Computed values

[r²SCAN] Al2 La1 Si2 (No. 164): mean atomic volume = 22 Å³ per atom
[r²SCAN] C1 La3 N3 Th1 (No. 221): mean atomic volume = 19 Å³ per atom
[r²SCAN] KIr2B2H (I4mm): mean atomic volume = 15 Å³ per atom
[r2SCAN+rVV10] Ge1 K1 Pd1 (No. 129): mean atomic volume = 25 Å³ per atom
[r²SCAN] Mn4CuSn2Sb2 (Pmm2): mean atomic volume = 20 Å³ per atom
[r²SCAN] Cu5 Ga1 (No. 189): mean atomic volume = 12 Å³ per atom
[r²SCAN] K2 O6 P1 V1 (No. 14): mean atomic volume = 16 Å³ per atom [experiment: volume 16.20 Å³/atom (296 K, diffraction)]
[r²SCAN] cesium strontium fluoride (No. 167): mean atomic volume = 21 Å³ per atom
[r²SCAN] Ga1 Ir1 La1 Si1 Sn1 (No. 129): mean atomic volume = 21 Å³ per atom
[r²SCAN] Nd1 Ru1 Si1 (No. 129): mean atomic volume = 21 Å³ per atom [experiment: volume 19.98 Å³/atom (diffraction)]
[r²SCAN] C3 Ga2 Hf4 (No. 166): mean atomic volume = 15 Å³ per atom
[r²SCAN] LaAsTe (P21/m), no spin: mean atomic volume = 29 Å³ per atom [experiment: LaAsTe (Pnma): volume 28.05 Å³/atom (153 K, diffraction)]
[r²SCAN] Al4 Co2 Ni3 (No. 65): mean atomic volume = 12 Å³ per atom
[r2SCAN+rVV10] cesium copper tribromide (No. 20): mean atomic volume = 30 Å³ per atom [experiment: volume 30.98 Å³/atom (diffraction)]
[r²SCAN] MgRh6As4 (P-6m2): mean atomic volume = 15 Å³ per atom [experiment: volume 15.03 Å³/atom (diffraction)]
[r²SCAN] cubic Ba2BiTaO6: mean atomic volume = 16 Å³ per atom
[r²SCAN] La2Pd2Pb (P4/mbm): mean atomic volume = 25 Å³ per atom [experiment: volume 24.87 Å³/atom (diffraction)]
[r²SCAN] Li2CaO2 (P-3m1): mean atomic volume = 10 Å³ per atom
[r2SCAN+rVV10] Lu1 Rb1 S2 (No. 166): mean atomic volume = 26 Å³ per atom [experiment: volume 26.25 Å³/atom (293 K, diffraction)]
[r2SCAN+rVV10] La2 S2 Te1 (No. 164): mean atomic volume = 30 Å³ per atom
[r2SCAN+rVV10] Ru1 Sb1 V1 (No. 107): mean atomic volume = 19 Å³ per atom
[r2SCAN+rVV10] cadmium iodate (No. 36): mean atomic volume = 15 Å³ per atom [experiment: Cd(IO3)2 (P212121): volume 15.86 Å³/atom (diffraction)]
[r²SCAN] Au1 Si1 Sr1 (No. 119): mean atomic volume = 24 Å³ per atom
[r2SCAN+rVV10] yttrium orthoaluminate perovskite: mean atomic volume = 10 Å³ per atom [experiment: YAlO3 (P63/mmc): volume 12.34 Å³/atom (diffraction)]